Crystal & Space group & System & Functional & Remark & Result & experiment \\
\hline
TiNi2Pt & P4/mmm, tetragonal & - & r2SCAN meta-GGA & - & DOS within ~0.2 eV of EF 0.262 states/eV per atom; average Fermi velocity 2.763 10⁵ m/s & - \\
V4Al & Fmmm, orthorhombic & - & r2SCAN meta-GGA & - & DOS within ~0.2 eV of EF 1.322 states/eV per atom & - \\
WMoIr2Ru4 & Amm2 & on the lattice of WMoIr2Co4 & HSEsol & - & DOS within ~0.2 eV of EF 0.347 states/eV per atom & - \\
U3Si2Ge2 & I4/mmm, tetragonal & - & DFT (PBEsol) & - & DOS within ~0.2 eV of EF 1.605 states/eV per atom & - \\
IrPtNi3Al5 & P4mm & - & BLYP & - & DOS within ~0.2 eV of EF 0.330 states/eV per atom & - \\
hcp cobalt & - & -2.4% uniaxial strain along [1-100], other dimensions held & HISS & - & DOS within ~0.2 eV of EF 0.471 states/eV per atom; spin polarization near the Fermi level -58.78 %; largest local spin magnetic moment μ_spin 2.085 μB & unstrained Co (P63/mmc): ordered moment = 1.71 μB (powder, for Co) \\
Ni3Fe & Pmmm, orthorhombic & - & WC & - & DOS within ~0.2 eV of EF 1.032 states/eV per atom; average Fermi velocity 2.663 10⁵ m/s; spin polarization near the Fermi level -67.44 %; largest local spin magnetic moment μ_spin 2.717 μB & Ni3Fe (Cu3Au type, Pm-3m): ordered moment = 2.97 μB (for Fe, ordered, neutron diffraction) \\
MoAu5 & Cmmm, orthorhombic & - & WC & not the ground state & DOS within ~0.2 eV of EF 0.755 states/eV per atom; spin polarization near the Fermi level -12.53 %; largest local spin magnetic moment μ_spin 1.502 μB & - \\
TiIrGa5 & P4/mmm, tetragonal & - & LAK & - & DOS within ~0.2 eV of EF 0.403 states/eV per atom & - \\
Mg2HfIn & P4/mmm & - & DFT (PBEsol) & - & DOS within ~0.2 eV of EF 0.446 states/eV per atom; average Fermi velocity 5.082 10⁵ m/s & - \\
Au2AgSn & R3m, rhombohedral & on the lattice of Au2CuSn & HSE06 hybrid DFT & - & DOS within ~0.2 eV of EF 0.252 states/eV per atom; average Fermi velocity 12.38 10⁵ m/s & - \\
ZrCd3 & Pm-3m, cubic & - & DFT-LDA & - & DOS within ~0.2 eV of EF 0.834 states/eV per atom; average Fermi velocity 3.828 10⁵ m/s & - \\
CrCoFe6 & I4/mmm, tetragonal & - & OFR2 & doubtful & DOS within ~0.2 eV of EF 0.897 states/eV per atom; spin polarization near the Fermi level -27.01 %; largest local spin magnetic moment μ_spin 2.368 μB & - \\
Ta4RuCo4Ni & P4/mmm, tetragonal & - & DFT-LDA & - & DOS within ~0.2 eV of EF 1.215 states/eV per atom; spin polarization near the Fermi level 0.49 %; largest local spin magnetic moment μ_spin 0.446 μB & - \\
Hf2ZrVN4 & Pmmm & at 3 GPa & r2SCAN meta-GGA & - & DOS within ~0.2 eV of EF 0.270 states/eV per atom; spin polarization near the Fermi level -4.30 %; largest local spin magnetic moment μ_spin 1.932 μB & - \\
HfZr2PtAu2Al3 & Amm2 & -1.5% biaxial strain in the (001) plane & DFT (PBEsol) & - & DOS within ~0.2 eV of EF 0.369 states/eV per atom; energy difference ΔE with respect to the unstrained lattice 6.909 meV per atom; avg. in-plane stress (+ = tension) -3.994 GPa & - \\
Co4AgIr & P4/mmm & - & DFT (PBEsol) & - & DOS within ~0.2 eV of EF 1.245 states/eV per atom; spin polarization near the Fermi level -33.06 %; largest local spin magnetic moment μ_spin 1.661 μB & - \\
Ba2AgAuIn & Imm2 & +2.4% uniaxial strain along [010], other dimensions held & DFT (PBEsol) & - & DOS within ~0.2 eV of EF 0.681 states/eV per atom; energy difference ΔE with respect to the unstrained lattice 2.687 meV per atom; uniaxial tensile stress (negative in compression) 1.265 GPa & - \\
YPd5Al4 & P4/mmm, tetragonal & +1.5% uniaxial strain along [100], other dimensions held & vdW-DF2 & doubtful & DOS within ~0.2 eV of EF 0.402 states/eV per atom & - \\
MnCo7 & Im-3m, cubic & - & DFT (PBEsol) & - & DOS within ~0.2 eV of EF 1.335 states/eV per atom; spin polarization near the Fermi level -73.09 %; GH 69.55 GPa; E_Hill 188.7 GPa; elastic tensor component C11 248.1 GPa; elastic tensor component C12 205.3 GPa & - \\
PtMo2Se2Te4 & P-6m2, hexagonal & +2% biaxial strain in the (0001) plane, other dimensions held & DFT-LDA & - & DOS within ~0.2 eV of EF 0.372 states/eV per atom & - \\
Zr6SiAs2 & P-62m, hexagonal & on the lattice of Zr6SiSb2 & AM05 & - & DOS within ~0.2 eV of EF 0.447 states/eV per atom & - \\
samarium disulfide & P4/nmm, tetragonal & - & HSE06+D3(BJ) & - & DOS within ~0.2 eV of EF 0.569 states/eV per atom; largest local spin magnetic moment μ_spin 5.086 μB & - \\
hexagonal close-packed lithium metal & - & - & DFT-LDA & - & DOS within ~0.2 eV of EF 0.486 states/eV per atom; average Fermi velocity 7.763 10⁵ m/s; GH 7.70 GPa; E_Hill 19.88 GPa; ΔE vs. BCC -3.26 meV per atom; ν_VRH 0.291 & Li (Im-3m): Poisson's ratio = 0.346 (Voigt-Reuss-Hill average of measured elastic constants); Li (bcc, Im-3m): shear modulus = 4.3 GPa; Li (β (bcc, A2), Im-3m): Young's modulus = 11.4 GPa \\
Pt3PdNi4 & P4mm, tetragonal & - & DFT-LDA & - & DOS within ~0.2 eV of EF 1.667 states/eV per atom; spin polarization near the Fermi level -36.02 %; largest local spin magnetic moment μ_spin 0.715 μB; MCA energy (positive for easy-axis anisotropy) 0.439 meV per atom; magnetocrystalline anisotropy energy density (positive for an easy axis) 5.668 MJ/m³; orbital moment of the most magnetic element 0.022 μB & - \\
Nb3ZrBi2P2 & P3m1 & - & r2SCAN meta-GGA & - & DOS within ~0.2 eV of EF 0.547 states/eV per atom; GH 57.37 GPa; E_Hill 149.6 GPa; elastic tensor component C11 180.0 GPa; elastic tensor component C12 85.95 GPa; elastic tensor component C13 109.1 GPa & - \\
Sr2RuAlO6 & Fm-3m & +1% biaxial strain in the (001) plane & DFT-LDA & not the ground state & DOS within ~0.2 eV of EF 0.534 states/eV per atom; spin polarization near the Fermi level -3.23 %; largest local spin magnetic moment μ_spin 0.903 μB & - \\
Sc2MnCuSi4 & Amm2, orthorhombic & +2.4% biaxial strain in the (001) plane, other dimensions held & DFT (PBEsol) & - & DOS within ~0.2 eV of EF 0.494 states/eV per atom; energy difference ΔE with respect to the unstrained lattice 17.51 meV per atom; avg. in-plane stress (+ = tension) 7.969 GPa & - \\
ZrNi2Si2 & I4/mmm, tetragonal & -1% biaxial strain in the (001) plane & r2SCAN meta-GGA & - & DOS within ~0.2 eV of EF 0.580 states/eV per atom; energy difference ΔE with respect to the unstrained lattice 2.182 meV per atom; avg. in-plane stress (+ = tension) -2.502 GPa & - \\
V5Ta & P-62m, hexagonal & - & HSE06 hybrid DFT & - & DOS within ~0.2 eV of EF 1.174 states/eV per atom & - \\
TaPd6Bi & P4/mmm & - & r2SCAN meta-GGA & - & DOS within ~0.2 eV of EF 0.620 states/eV per atom & - \\
Hf2GeAs3 & P-4m2, tetragonal & - & HSE06 hybrid DFT & - & DOS within ~0.2 eV of EF 0.255 states/eV per atom & - \\